Simulation summary

| crystal | symmetry | case | theory | remark | result | experiment |
|---|---|---|---|---|---|---|
| rhombohedral CoRu | R3̄m | 9 GPa | GGA-PBEsol | - | density of states within about 0.2 eV of the Fermi energy 1.319 states/eV per atom; mean Fermi velocity ⟨v_F⟩ 4.163 10⁵ m/s | - |
| LaRuSi2 | Cmcm | - | r²SCAN | - | density of states within about 0.2 eV of the Fermi energy 0.412 states/eV per atom; G_Hill 72.52 GPa; aggregate Young's modulus Y (VRH) 180.4 GPa; Poisson's ratio ν_H in the Hill approximation 0.244; longitudinal wave velocity of the polycrystalline aggregate 5.780 km/s; S-wave velocity of the polycrystalline material 3.365 km/s | - |
| tetragonal LuNiC₂ | P4/nmm | - | AM05 | - | density of states within about 0.2 eV of the Fermi energy 0.418 states/eV per atom | - |
| orthorhombic Au₂GaSn₂ | Cmc2₁ | - | optB88-vdW | - | density of states within about 0.2 eV of the Fermi energy 0.264 states/eV per atom | - |
| tetragonal VFe₅Al₄ | P4/mmm | - | LDA | - | density of states within about 0.2 eV of the Fermi energy 0.822 states/eV per atom; spin polarisation near the Fermi level -45.49 %; maximum site-projected spin moment 0.618 μB; magnetocrystalline anisotropy energy (MAE, easy axis positive) -0.002 meV per atom; MAE per unit volume (positive for easy-axis anisotropy) -0.024 MJ/m³; element-resolved orbital moment for the most magnetic element 0.021 μB | - |
| hexagonal Pt₂In | P6₃/mmc | - | MS0 | - | density of states within about 0.2 eV of the Fermi energy 0.334 states/eV per atom | - |
| monoclinic Cu₂In₃Bi₂ | C2/m | - | GGA-PBEsol | - | density of states within about 0.2 eV of the Fermi energy 0.352 states/eV per atom; G_Hill 20.31 GPa; aggregate Young's modulus Y (VRH) 54.99 GPa; Poisson's ratio ν_H in the Hill approximation 0.353; longitudinal wave velocity of the polycrystalline aggregate 3.103 km/s; S-wave velocity of the polycrystalline material 1.477 km/s | - |
| tetragonal Sc₄LiZnGa₂ | P4/mmm | - | r2SCAN-L | - | density of states within about 0.2 eV of the Fermi energy 0.667 states/eV per atom | - |
| rhombohedral In₄NAs₂Sb | R3m | -2% strain applied along the [0001] axis | r²SCAN | - | density of states within about 0.2 eV of the Fermi energy 0.110 states/eV per atom; E_strain 3.391 meV per atom; uniaxial tensile stress (negative in compression) -1.916 GPa | - |
| orthorhombic Sn₂Pb₃Si₃ | Amm2 | (001) biaxial strain, ε_∥ = +1.5%, ε_⊥ = 0 | HSE | doubtful: the k-mesh, or the interpolation on it, may be too coarse | density of states within about 0.2 eV of the Fermi energy 0.086 states/eV per atom | - |
| tetragonal AgZn₅ | P4/mmm | - | r²SCAN | - | density of states within about 0.2 eV of the Fermi energy 0.256 states/eV per atom; total-energy difference E − E_P6̄2m 49.53 meV per atom | - |
| La2Ni2SnSiAs2 | P4mm | -0.5% biaxial strain in the (001) plane | HSE | - | density of states within about 0.2 eV of the Fermi energy 0.448 states/eV per atom; E_strain 0.674 meV per atom; average of the two in-plane principal stresses (tension taken as positive) -0.722 GPa | - |
| ReMoTe4 | - | sheet | rSCAN | - | density of states within about 0.2 eV of the Fermi energy 0.315 states/eV per atom | - |
| gamma′-Co₄N | - | 16 GPa | PBEsol+SOC | - | density of states within about 0.2 eV of the Fermi energy 1.327 states/eV per atom; maximum site-projected spin moment 1.881 μB; maximum magnitude of the site-projected orbital moment 0.138 μB | Co4N (Pm-3m): ordered moment = 1.43 μB (film, for Co, 300 K, XMCD) |
| hexagonal Cu₂SnSb | P6̄m2 | - | HSE | - | density of states within about 0.2 eV of the Fermi energy 0.304 states/eV per atom | - |
| CoRu3Cu4 | P4mm | - | HSE | - | density of states within about 0.2 eV of the Fermi energy 0.462 states/eV per atom | - |